* Fe [Fm-3m]: MACE-MPA-0 (machine-learned potential) bulk modulus B 64 GPa [measured: Fe (cubic): bulk modulus = 166.93 GPa (298 K)]
* La2ReO5 [P4/n]: MACE-MPA-0 (machine-learned potential) bulk modulus B 132 GPa
* ScLaO3 [C2/c]: MACE-MPA-0 (machine-learned potential) bulk modulus B 140 GPa
* Bi2O3 [Fd-3m]: r2SCAN+D3(BJ) bulk modulus B 41 GPa [measured: Bi2O3 (alpha, monoclinic, P21/c): bulk modulus = 85.4 GPa (powder, 300 K, high-pressure synchrotron XRD)]